r²SCAN gives Sc2InGa2N5 (R3m) (pressure: 6 GPa) an a-axis length of 3.116 Å, a unit cell dimension c of 37.88 Å, a density of 6.478 g/cm3, a mean nearest-neighbour (NN) spacing of 2.181 Å, a smallest first-neighbour distance of scandium of 2.200 Å and a longest Sc bond length in the first coordination shell of 2.224 Å. HSE gives Ba3GeS4 (P4/mmm) (in the Ba3SnS4 lattice) a computed E_g^dir of 1.964 eV. GGA-PBEsol predicts that Pb2FeH6 (Fm-3m) (remark: doubtful) has an ε_∞ (isotropic average) of 11.31 and a n_avg (long-wavelength limit, mean over directions) of 3.364. r2SCAN+rVV10 predicts that Cd2ZnS2Te (P3m1) (uniaxially strained by +1.5% along [1-100]) (remark: doubtful: the gap is so narrow that the bands may be crossed or inverted) has a computed E_gap of 0.02 eV. r2SCAN+rVV10 predicts that CuZnBi (Cmcm) has an a-axis length of 3.224 Å, a cell parameter along the b axis of 19.31 Å, a density of 9.274 g/cm3 and a mean nearest-neighbour (NN) spacing of 2.638 Å. As measured, SiC (R3m) has a volume of 10.33 Å³/atom (diffraction). r²SCAN predicts that 4H-silicon carbide has an average volume per atom of 10.3 A^3/atom. GGA-PBEsol predicts that Mn6Bi2P (P-62m) (remark: doubtful: it relaxed to a cell whose proportions differ from the given one's by over 8%) has a formation energy of 0.12 eV atom⁻¹. r²SCAN gives LuCuCoP2 (I-4m2) a reflectance R at λ = 589 nm of 47.35 %, a RI at 589 nm of 2.912, an imaginary refractive index (589 nm) of 2.611, a RI at 193 nm of 2.021 and an imaginary refractive index (193 nm) of 2.011.